First-principles data

thortveitite-type Sc2Si2O7, temperature: 300 by DFT (r2SCAN) => κ_L,c(300 K) from DFT (r2SCAN) + phonon BTE 10.86 W/mK [experimental value: thermal conductivity = 9.3 W/(m K) (polycrystal, 295 K, steady-state thermoreflectance)]
Mo2WS6 [Cmcm], temperature: 300 by r²SCAN+rVV10 => κ_L,c(300 K) from DFT (r2SCAN) + phonon BTE 3.35 W/mK
PtPd2K3Cs3C6 [Cm], temperature: 300 by DFT (r2SCAN) => κ_L,c(300 K) from DFT (r2SCAN) + phonon BTE 4.86 W/mK
Be4GeTe5 [P3m1], temperature: 300 by r²SCAN+rVV10 => κ_L,c(300 K) from DFT (r2SCAN) + phonon BTE 3.96 W/mK
Be5PoTe4 [R3m], temperature: 300 by r²SCAN+rVV10 => κ_L,c(300 K) from DFT (r2SCAN) + phonon BTE 22.29 W/mK
ordered BeTe0.5Se0.5 [P-4m2], temperature: 300 by r²SCAN+rVV10 => κ_L,c(300 K) from DFT (r2SCAN) + phonon BTE 41.29 W/mK
PdLu2BaO5 [Pnma], temperature: 300 by DFT (r2SCAN) => κ_L,c(300 K) from DFT (r2SCAN) + phonon BTE 1.91 W/mK
wurtzite BeTe, temperature: 300 by r²SCAN+rVV10 => κ_L,c(300 K) from DFT (r2SCAN) + phonon BTE 61.53 W/mK
Cu2WSe4 [I-42m], temperature: 300 by r²SCAN+rVV10 => κ_L,c(300 K) from DFT (r2SCAN) + phonon BTE 1.37 W/mK
cristobalite-type PON [I212121], temperature: 300 by DFT (r2SCAN) => κ_L,c(300 K) from DFT (r2SCAN) + phonon BTE 51.67 W/mK
AlAuO2 [R-3m], temperature: 300 by DFT (r2SCAN) => κ_L,c(300 K) from DFT (r2SCAN) + phonon BTE 34.56 W/mK
Bi4Y2O8Te [P4/mmm], temperature: 300 by DFT (r2SCAN) => κ_L,c(300 K) from DFT (r2SCAN) + phonon BTE 0.76 W/mK